DFT results

## NiAs-type palladium monotelluride, +0.75% biaxial strain in the (0001) plane
MACE-MPA-0 (machine-learned potential) results
volume: 23 Å³ per atom
measured: unstrained PdTe (P63/mmc): volume 21.17 Å³/atom (diffraction)

## AlTiCN (R3m)
DFT-PBEsol results
remark: without LO-TO splitting
top optical phonon: 735 cm⁻¹

## graphite (carbon) (P63/mmc), +1% biaxial strain in the (0001) plane, other dimensions held
GFN1-xTB (tight binding) results
energy relative to the unstrained cell: 7.788 meV/atom
mean in-plane stress, positive in tension: 14.24 GPa

## ordered Na1.5Li0.5O (Pn-3m)
DFT-PBEsol results
remark: doubtful
hole mass (harmonic mean over directions): 1.410 m_e

## La3ScN (Pm-3m)
DFT-PBEsol results
lowest optical phonon at the zone centre (negative if imaginary): 74.80 cm⁻¹

## 2H-zinc monoselenide
MACE-MPA-0 (machine-learned potential) results
energy of formation: -0.7 eV per atom
measured: ZnSe (F-43m): formation enthalpy -0.845 eV/atom (298 K)

## CuAu-ordered In0.5Ga0.5P, +2% biaxial strain in the (001) plane
rSCAN results
theoretical band gap: 1.2 eV
measured: unstrained In0.5Ga0.5P (alloy, F-43m): band gap 1.92 eV (298 K, totally disordered alloy, near 1:1 Ga:In)

## trimagnesium diantimonide (P-3m1), -2% uniaxial strain along [11-20]
DFT-PBEsol results
energy relative to the unstrained cell: 1.758 meV/atom
uniaxial stress, positive in tension: -1.106 GPa